First-principles data

1. Ni$_{3}$PdSi$_{2}$Sn$_{2}$ [Pm, monoclinic], ε$_{biax}$ = -1% in the (001) plane: WC density of states N(E) averaged over approximately E$_{F}$ ± 0.2 eV 0.482 states/eV per atom, strain energy per atom 1.533 meV/atom, average in-plane stress (tensile positive) -1.352 GPa
2. PtAu7 [Fm-3m]: EAM (force field) (remark: without LO-TO splitting) maximum zone-center phonon frequency (no LO-TO splitting) 130 cm^-1
3. Ga$_{8}$SSe$_{7}$ [P3m1, trigonal], at 1.5 GPa: PBE+D3(BJ) average electron effective mass 0.12 m₀
4. CLi [Immm, orthorhombic], ε$_{biax}$ = -2.25% in the (100) plane: PBE volume per atom 11.3 Å^3/atom [experiment: unstrained CLi (Immm): volume = 11.99 Å³/atom (diffraction)]